Calculated properties

Compound & Space group & System & measured & Functional & Remark & Result \\
\hline
Sc3AlGaN5 & Imm2, orthorhombic & +2.25% isotropic strain within the (010) plane & - & MACE-MPA-0 (machine-learned potential) & - & energy relative to the unstrained cell 12.80 meV/atom; mean in-plane stress, positive in tension 8.190 GPa \\
CdSnHg2Se4 & Pmmm, orthorhombic & - & - & r²SCAN & - & formation energy -0.33 eV/atom \\
Ni2Cu3Al2 & R3m, rhombohedral & -2% isotropic strain within the (0001) plane & - & PET-OMat-S (machine-learned potential) & - & energy relative to the unstrained cell 7.756 meV/atom; mean in-plane stress, positive in tension -5.221 GPa \\
MnFeAs & P4/nmm, tetragonal & +3% [110] uniaxial strain, lateral dimensions fixed & unstrained MnFeAs (P4/nmm): ordered moment 3.6 μB (for Mn, neutron diffraction) & LAK & - & density of states within about 0.4 eV of the Fermi level 0.689 states/eV per atom; largest spin moment on one atom 3.840 μB \\
RuIr2VO8 & Cmm2, orthorhombic & - & - & PBEsol & - & density of states within about 0.4 eV of the Fermi level 0.518 states/eV per atom; spin polarisation near the Fermi level 16.74 %; largest spin moment on one atom 0.613 μB \\
FeCo9 & Amm2 & -1% uniaxial strain along [010] & - & EAM (force field) & - & energy relative to the unstrained cell 0.408 meV/atom; uniaxial stress, positive in tension -1.589 GPa \\
Ni4Cd3Si3 & Pm & +0.8% biaxial strain in the (100) plane & - & PBEsol & - & density of states within about 0.2 eV of the Fermi level 0.286 states/eV per atom; mean in-plane stress, positive in tension 1.745 GPa \\
θ-Al2O3 & C2/m, monoclinic & (001)-plane biaxial strain: +3%, cell clamped out of plane & unstrained Al2O3 (corundum, R-3c): highest zone-centre phonon 751 cm⁻¹ (ceramic, Raman backscattering) & PBEsol & without LO-TO splitting & highest zone-center phonon frequency 783 cm-1 \\